Simulation summary

According to r2SCAN meta-GGA, BiMg2AlMo6O24 in Pc has a volume of 16 Å³ per atom. According to r2SCAN meta-GGA, antiferrodistortive europium titanium oxide has a magnetic moment of 0.0 μB per atom. Experimentally, it has a saturation moment per atom of 1.346 μB (perovskite, slightly tetragonal at low temperature, powder, SQUID magnetometry). At the r2SCAN+rVV10 level, Hg3Zn3Se4S2 in Fdd2 shows a magnetic moment of 0.0 μB per atom. According to r2SCAN meta-GGA, NaCa14Ru(O2)16 in Imm2, #44 has a volume of 12 Å³ per atom.